First-principles data

* tetragonal RbCsMgCl4 (I4mm): PET-OMat-S (machine-learned potential) (remark: without LO-TO splitting) top zone-centre optical mode 254 cm⁻¹
* cubic Ba4S3Se (Pm-3m): DFT-PBEsol (remark: without LO-TO splitting) top zone-centre optical mode 160 cm⁻¹
* tetragonal Hf3ZrGe4Sb4 (I4mm), at a pressure of 1 GPa: PET-OMat-S (machine-learned potential) (remark: without LO-TO splitting) top zone-centre optical mode 213 cm⁻¹
* Sc3As2 (R-3m): DFT-HSE06 (remark: without LO-TO splitting) top zone-centre optical mode 263 cm⁻¹
* zircon-type hafnium silicate, sheared by +1.5% between the [110] and [001] axes: DFT-PBEsol (remark: without LO-TO splitting) top zone-centre optical mode 1017 cm⁻¹ [measured: unstrained HfSiO4 (I41/amd): highest zone-centre phonon 1018 cm⁻¹ (Raman spectroscopy)]
* trigonal SrPbSO6 (P312): PET-MAD-S 1.6 (machine-learned potential) (remark: without LO-TO splitting) top zone-centre optical mode 712 cm⁻¹
* CdPbF6 (R-3), on the lattice of ZnPbF6: DFT-PBEsol (remark: without LO-TO splitting) top zone-centre optical mode 530 cm⁻¹
* tetragonal Pt2RhAl (P4/mmm): HSE12 (remark: without LO-TO splitting) top zone-centre optical mode 252 cm⁻¹
* rhombohedral Cd2Hg2Zn3Te7 (R3m): DFT-PBEsol (remark: without LO-TO splitting) top zone-centre optical mode 189 cm⁻¹
* orthorhombic AuCu2 (Immm): DFT-r2SCAN (remark: without LO-TO splitting) top zone-centre optical mode 200 cm⁻¹
* tetragonal K2Mg2PBi (P4mm): DFT-PBEsol (remark: without LO-TO splitting) top zone-centre optical mode 292 cm⁻¹
* cubic Fr2TlInCl6 (Fm-3m): PET-MAD-S 1.6+D3(BJ) (machine-learned potential) (remark: without LO-TO splitting) top zone-centre optical mode 271 cm⁻¹
* trigonal SrBiAsO6 (P312), (0001) plane strained biaxially by +2.4%, remaining dimensions unchanged: PET-OMAD-S (machine-learned potential) (remark: without LO-TO splitting) top zone-centre optical mode 602 cm⁻¹
* CdSiBi2 (I-42d): DFT-r2SCAN (remark: without LO-TO splitting) top zone-centre optical mode 298 cm⁻¹
* hexagonal CsScS2 (P63/mmc), at a pressure of 6 GPa: r²SCAN+D3(BJ)-ATM (remark: without LO-TO splitting) top zone-centre optical mode 402 cm⁻¹
* tetragonal CuZn2GaTe4 (I-42m): DFT-PBEsol (remark: without LO-TO splitting) top zone-centre optical mode 200 cm⁻¹
* InGa4N5 (I-4): DFT-PBEsol (remark: without LO-TO splitting) top zone-centre optical mode 649 cm⁻¹
* monoclinic In2Al2N3P (Cm), +1.5% strain along [001], no Poisson relaxation: PET-OMat-S+D3(BJ) (machine-learned potential) (remark: without LO-TO splitting) top zone-centre optical mode 668 cm⁻¹
* MgGe2O5 (Cmcm): DFT-r2SCAN (remark: without LO-TO splitting) top zone-centre optical mode 867 cm⁻¹
* MgCd2ZnSe4 (R3m): MACE-MPA-0 (machine-learned potential) (remark: without LO-TO splitting) top zone-centre optical mode 292 cm⁻¹
* tetragonal Sn4PbTe5 (I4): DFT-r2SCAN (remark: without LO-TO splitting) top zone-centre optical mode 104 cm⁻¹
* H4GeNCl3 (R3), at 2 GPa: HSE06+D3 (remark: without LO-TO splitting) top zone-centre optical mode 3447 cm⁻¹
* rhombohedral Pd5Sn (R32), using the Au5Sn cell parameters: DFT-r2SCAN (remark: without LO-TO splitting) top zone-centre optical mode 121 cm⁻¹
* trigonal Sn2GeSTe2 (P3m1), at a pressure of 4 GPa: DFT-r2SCAN (remark: without LO-TO splitting) top zone-centre optical mode 211 cm⁻¹
* MgCu2SiS2Se2 (Fmm2): PET-OMAD-S (machine-learned potential) (remark: without LO-TO splitting) top zone-centre optical mode 463 cm⁻¹
* tetragonal CaPtAu2 (P4/mmm): BLYP (remark: without LO-TO splitting) top zone-centre optical mode 195 cm⁻¹
* tetragonal Cs2SeI4 (I4/mmm): r²SCAN+D4 (remark: without LO-TO splitting) top zone-centre optical mode 138 cm⁻¹
* tetragonal La2NiP2 (I4/mmm), (100) plane strained biaxially by +1.5%: CHGNet 0.3.0 (machine-learned potential) (remark: without LO-TO splitting) top zone-centre optical mode 339 cm⁻¹
* orthorhombic Cd2Mg2S3Se (Pmm2): DFT-HSE06 (remark: without LO-TO splitting) top zone-centre optical mode 373 cm⁻¹
* monoclinic Ti4MoWC4 (Pm): PET-MAD-S 1.6 (machine-learned potential) (remark: without LO-TO splitting) top zone-centre optical mode 664 cm⁻¹
* SrYAuSTe2 (Cmcm), on the lattice of SrLaAuSTe2: DFT-r2SCAN (remark: without LO-TO splitting) top zone-centre optical mode 197 cm⁻¹
* ZnCd4S2Se3 (R3m): DFT-r2SCAN (remark: without LO-TO splitting) top zone-centre optical mode 295 cm⁻¹